Simulation summary

As measured, NiTi (P21/m) has a Debye temperature of 356.5 K (polycrystal, calorimetric, relaxation calorimetry).
Task: estimate the PET-OMat-S (machine-learned potential) result for CsCl-type NiTi.
Answer: longitudinal sound speed in the polycrystalline material 5.505 km/s, speed of sound (shear waves, polycrystal) 2.236 km/s and Debye characteristic temperature from elastic data 316.0 K

In experiments on unstrained GaSb (F-43m), the longitudinal speed of sound is 4.26 km/s (298 K) and the transverse speed of sound is 2.52 km/s. In experiments on unstrained GaSb (zincblende, F-43m), the Debye temperature is 266 K (300 K).
Q: What does r2SCAN+D4 give for GaSb (gallium(III) antimonide) (at the lattice parameters of GaBi)?
A: The longitudinal sound speed in the polycrystalline material is 3.768 km/s, the speed of sound (shear waves, polycrystal) is 2.426 km/s and the Debye characteristic temperature from elastic data is 250.8 K.

Task: estimate the PET-OMat-S+D3(BJ) (machine-learned potential) result for cubic Mg4SeTe3 in P-43m, no. 215.
Answer: longitudinal sound speed in the polycrystalline material 3.840 km/s, speed of sound (shear waves, polycrystal) 1.712 km/s and Debye characteristic temperature from elastic data 182.9 K

When LaN (Fm-3m) is measured, the Debye temperature is 300 K (calorimetric).
Q: What does DFT-r2SCAN give for NaCl-type lanthanum mononitride?
A: The longitudinal sound speed in the polycrystalline material is 5.853 km/s, the speed of sound (shear waves, polycrystal) is 3.242 km/s and the Debye characteristic temperature from elastic data is 405.8 K.

Task: estimate the DFT-PBEsol result for cubic HgS2 in Pa-3, no. 205 (remark: doubtful: the cell is unstable against strain in DFT).
Answer: longitudinal sound speed in the polycrystalline material 3.846 km/s, speed of sound (shear waves, polycrystal) 1.523 km/s and Debye characteristic temperature from elastic data 186.0 K

Measurements on ScN (Fm-3m) find a Debye temperature of 721 K.
Q: What does WC give for B1 scandium(III) nitride?
A: The longitudinal sound speed in the polycrystalline material is 9.993 km/s, the speed of sound (shear waves, polycrystal) is 6.190 km/s and the Debye characteristic temperature from elastic data is 910.0 K.

Q: What does PET-OMat-S+D3(BJ) (machine-learned potential) give for HScO2 in Pa-3?
A: The longitudinal sound speed in the polycrystalline material is 8.813 km/s, the speed of sound (shear waves, polycrystal) is 4.794 km/s and the Debye characteristic temperature from elastic data is 770.1 K.

As measured, InSb (F-43m) has a longitudinal speed of sound of 3.66 km/s (298 K), a transverse speed of sound of 1.91 km/s (293 K) and a Debye temperature of 206 K (calorimetric).
Q: What does MACE-MPA-0 (machine-learned potential) give for B1 indium monoantimonide?
A: The longitudinal sound speed in the polycrystalline material is 3.194 km/s, the speed of sound (shear waves, polycrystal) is 1.623 km/s and the Debye characteristic temperature from elastic data is 177.1 K.

Q: What does PET-OMat-S (machine-learned potential) give for cubic InLa in Pm-3m, no. 221 (at the lattice parameters of ThLa)?
A: The longitudinal sound speed in the polycrystalline material is 2.719 km/s, the speed of sound (shear waves, polycrystal) is 1.293 km/s and the Debye characteristic temperature from elastic data is 132.9 K.

Task: estimate the DFT (LDA) result for cubic MgSe4Zn3 in Pm-3m, no. 221.
Answer: longitudinal sound speed in the polycrystalline material 4.762 km/s, speed of sound (shear waves, polycrystal) 2.585 km/s and Debye characteristic temperature from elastic data 325.8 K

Task: estimate the DFT-PBE result for monoclinic GeSi11 in Cm, no. 8.
Answer: longitudinal sound speed in the polycrystalline material 8.122 km/s, speed of sound (shear waves, polycrystal) 4.898 km/s and Debye characteristic temperature from elastic data 586.6 K

Q: What does PET-OMAD-S (machine-learned potential) give for cubic InN4Sc3 in Pm-3m, no. 221?
A: The longitudinal sound speed in the polycrystalline material is 8.314 km/s, the speed of sound (shear waves, polycrystal) is 4.987 km/s and the Debye characteristic temperature from elastic data is 727.0 K.

Task: estimate the PET-OMat-S (machine-learned potential) result for cubic potassium cadmium trifluoride in Pm-3m, no. 221.
Answer: longitudinal sound speed in the polycrystalline material 4.640 km/s, speed of sound (shear waves, polycrystal) 2.327 km/s and Debye characteristic temperature from elastic data 297.4 K

Task: estimate the GFN1-xTB (tight binding) result for SnSi5Ge6 in C2.
Answer: longitudinal sound speed in the polycrystalline material 5.527 km/s, speed of sound (shear waves, polycrystal) 2.983 km/s and Debye characteristic temperature from elastic data 344.9 K

Task: estimate the DFT-PBEsol result for tetragonal FeLiPt2 in P4/mmm, no. 123 (remark: not the ground state).
Answer: longitudinal sound speed in the polycrystalline material 4.271 km/s, speed of sound (shear waves, polycrystal) 2.086 km/s and Debye characteristic temperature from elastic data 294.9 K

Q: What does CHGNet 0.3.0 (machine-learned potential) give for Cs2NaBiF6 in Fm-3m?
A: The longitudinal sound speed in the polycrystalline material is 2.777 km/s, the speed of sound (shear waves, polycrystal) is 1.469 km/s and the Debye characteristic temperature from elastic data is 179.5 K.

As measured, KI (Fm-3m) has a longitudinal speed of sound of 2.54 km/s (rock salt, single crystal, 298 K, Hill average of single-crystal constants, ultrasonic pulse), a transverse speed of sound of 1.382 km/s (rock salt, single crystal, 295 K, Hill average of single-crystal constants, ultrasonic pulse) and a Debye temperature of 132 K (cubic).
Q: What does PET-OMAD-S+D3(BJ) (machine-learned potential) give for cubic KI (potassium iodide) in Fm-3m, no. 225?
A: The longitudinal sound speed in the polycrystalline material is 2.640 km/s, the speed of sound (shear waves, polycrystal) is 1.359 km/s and the Debye characteristic temperature from elastic data is 132.7 K.

Measurements on BaSnO3 (Pm-3m) find a longitudinal speed of sound of 6.373 km/s (polycrystal, 95% dense, ultrasonic pulse-echo), a transverse speed of sound of 3814 m/s (ceramic, 95% dense, ultrasonic pulse-echo) and a Debye temperature of 522 K (cubic, ceramic, from elastic constants).
Task: estimate the SevenNet-l3i5 (machine-learned potential) result for cubic BaSnO3 in Pm-3m.
Answer: longitudinal sound speed in the polycrystalline material 6.144 km/s, speed of sound (shear waves, polycrystal) 3.622 km/s and Debye characteristic temperature from elastic data 487.9 K

Task: estimate the DFT (LDA) result for Zn4TeO7 in F-43m.
Answer: longitudinal sound speed in the polycrystalline material 6.063 km/s, speed of sound (shear waves, polycrystal) 2.509 km/s and Debye characteristic temperature from elastic data 361.5 K

Task: estimate the DFT-PBE result for inverse perovskite Ca3OSn.
Answer: longitudinal sound speed in the polycrystalline material 5.578 km/s, speed of sound (shear waves, polycrystal) 3.502 km/s and Debye characteristic temperature from elastic data 404.9 K

Task: estimate the PET-OMat-S+D3(BJ) (machine-learned potential) result for cubic LaMgMoNaO6 in F-43m, no. 216.
Answer: longitudinal sound speed in the polycrystalline material 6.218 km/s, speed of sound (shear waves, polycrystal) 2.884 km/s and Debye characteristic temperature from elastic data 423.0 K

Q: What does MACE-MPA-0 (machine-learned potential) give for Ca3NSb in Pm-3m (on the lattice of Ca3NBi)?
A: The longitudinal sound speed in the polycrystalline material is 5.459 km/s, the speed of sound (shear waves, polycrystal) is 3.393 km/s and the Debye characteristic temperature from elastic data is 386.9 K.

Q: What does DFT-PBEsol give for tetragonal CdCoO2 in P-4m2, no. 115 (remark: not the ground state)?
A: The longitudinal sound speed in the polycrystalline material is 4.844 km/s, the speed of sound (shear waves, polycrystal) is 1.622 km/s and the Debye characteristic temperature from elastic data is 231.1 K.

Task: estimate the PET-OMat-S (machine-learned potential) result for cubic CoO4Ru2 in Fd-3m, no. 227.
Answer: longitudinal sound speed in the polycrystalline material 5.175 km/s, speed of sound (shear waves, polycrystal) 1.253 km/s and Debye characteristic temperature from elastic data 190.1 K

Experimentally, HgS (cinnabar, P3121) has a longitudinal speed of sound of 2.4 km/s and a transverse speed of sound of 1.27 km/s. Experimentally, HgS (phase not stated) has a Debye temperature of 152 K (calorimetric, extrapolated to 0 K).
Q: What does DFT-PBEsol give for beta-mercury(II) sulfide in F-43m, no. 216?
A: The longitudinal sound speed in the polycrystalline material is 3.257 km/s, the speed of sound (shear waves, polycrystal) is 1.417 km/s and the Debye characteristic temperature from elastic data is 161.9 K.

Task: estimate the PET-MAD-S 1.6 (machine-learned potential) result for cubic Ba3GeSe4 in Pm-3m, no. 221.
Answer: longitudinal sound speed in the polycrystalline material 3.915 km/s, speed of sound (shear waves, polycrystal) 2.209 km/s and Debye characteristic temperature from elastic data 226.5 K

Task: estimate the DFT-PBE result for inverse perovskite AlCSc3.
Answer: longitudinal sound speed in the polycrystalline material 8.216 km/s, speed of sound (shear waves, polycrystal) 5.157 km/s and Debye characteristic temperature from elastic data 640.7 K

Task: estimate the DFT-PBEsol result for B1 yttrium(III) nitride.
Answer: longitudinal sound speed in the polycrystalline material 7.599 km/s, speed of sound (shear waves, polycrystal) 4.665 km/s and Debye characteristic temperature from elastic data 632.3 K

Task: estimate the EAM (force field) result for cubic CoFePt2 in Fm-3m, no. 225 (remark: not the ground state).
Answer: longitudinal sound speed in the polycrystalline material 4.305 km/s, speed of sound (shear waves, polycrystal) 1.810 km/s and Debye characteristic temperature from elastic data 263.6 K

Task: estimate the MACE-MPA-0 (machine-learned potential) result for cubic FeNi6Pt in Fm-3m, no. 225.
Answer: longitudinal sound speed in the polycrystalline material 5.674 km/s, speed of sound (shear waves, polycrystal) 2.991 km/s and Debye characteristic temperature from elastic data 437.6 K

Task: estimate the PET-OMat-S (machine-learned potential) result for orthorhombic Al2As2Ga2PSb in Ama2, no. 40.
Answer: longitudinal sound speed in the polycrystalline material 5.131 km/s, speed of sound (shear waves, polycrystal) 2.977 km/s and Debye characteristic temperature from elastic data 339.1 K

In experiments on Cu (Fm-3m), the longitudinal speed of sound is 4700 m/s, or 4.7 km/s (mean value), the transverse speed of sound is 2.26 km/s (293 K, isotropic solid) and the Debye temperature is 315 K (3-layer polytype, calorimetric, Debye curve matched to heat capacity at half of 3R).
Task: estimate the DFT-PBEsol result for Cu (copper) (remark: doubtful).
Answer: longitudinal sound speed in the polycrystalline material 5.275 km/s, speed of sound (shear waves, polycrystal) 2.566 km/s and Debye characteristic temperature from elastic data 383.0 K